DFT results

formula & space group & experiment & theory & remark & formation energy [eV per atom] \\
\hline
ZrCu & P-6m2 & - & PET-OMat-S (machine-learned potential) & - & 0.1 \\
Ag2In & P63/mmc & - & LDA & doubtful: it includes the strain energy of another functional's geometry & 0.0 \\
BiSc3SeTe5 & Cm & - & PBE+D3(BJ) & - & -0.9 \\
HfTaSi & Pnma & - & PBEsol & - & -0.7 \\
BiSSb₃Te₅ & R3m, #160 & - & PBE+D3(BJ) & - & -0.2 \\
CuPb₃Se₂Te₂ & Pm, #6 & - & r²SCAN & - & -0.4 \\
BaO₆SrTi₂ & P4/mmm, #123 & - & MACE-MPA-0 (machine-learned potential) & - & -3.3 \\
C₃Hf₄N & Pm-3m, #221 & - & PBEsol & doubtful: it includes the strain energy of another functional's geometry & -1.3 \\
GeSi₃Ti₄ & Fmmm, #69 & - & SCAN & doubtful: it includes the strain energy of another functional's geometry & -0.5 \\
GaO₆ScZn₃ & R3m, #160 & - & SevenNet-l3i5+D3(BJ) (machine-learned potential) & - & -1.9 \\
MgZnAl4O8 & F-43m & - & LDA & doubtful: it includes the strain energy of another functional's geometry & -3.1 \\
ReSe₄W & P-6m2, #187 & - & LDA & doubtful: it includes the strain energy of another functional's geometry & -0.3 \\
GeN₄SiSn & Cm, #8 & - & WC & doubtful: it includes the strain energy of another functional's geometry & -0.2 \\
L12 GaPt₃ & Pm-3m, #221 & formation enthalpy -165 kJ/mol (powder, direct synthesis calorimetry at 1373 K) & SevenNet-l3i5 (machine-learned potential) & - & -0.4 \\
Cd₂O₆SnTi & R3, #146 & - & PBEsol & - & -1.9 \\
SeTeTi & P3m1, #156 & - & rVV10 & doubtful: it includes the strain energy of another functional's geometry & -0.8 \\